Q: What does MACE-MPA-0 (machine-learned potential) give for K2YAgBr6 (Fm-3m)?
A: The cell volume per atom is 36.0 Å³ per atom.

Task: estimate the PBE result for Na2SrSnO4 (No. 187).
Answer: cell volume per atom 16.5 Å³ per atom

Q: What does PBEsol give for BiScAl2O6 (No. 121)?
A: The cell volume per atom is 10.0 Å³ per atom.

Task: estimate the MACE-MPA-0 (machine-learned potential) result for TiGeSi2N4O2 (No. 1).
Answer: cell volume per atom 13.7 Å³ per atom

Task: estimate the rigid-ion Morse (force field) result for Ba3TiO5 (No. 140).
Answer: cell volume per atom 18.0 Å³ per atom

Measurements on ScN (Fm-3m) find a volume of 11.46 Å³/atom (diffraction).
Q: What does optB86b-vdW give for rock-salt ScN?
A: The cell volume per atom is 11.3 Å³ per atom.

Task: estimate the r²SCAN result for ordered In1.5Al0.5NAs (No. 5).
Answer: cell volume per atom 19.5 Å³ per atom

When Cr (Fm-3m) is measured, the volume is 12.46 Å³/atom (diffraction).
Q: What does CHGNet 0.3.0 (machine-learned potential) give for Cr (Fm-3m)?
A: The cell volume per atom is 12.0 Å³ per atom.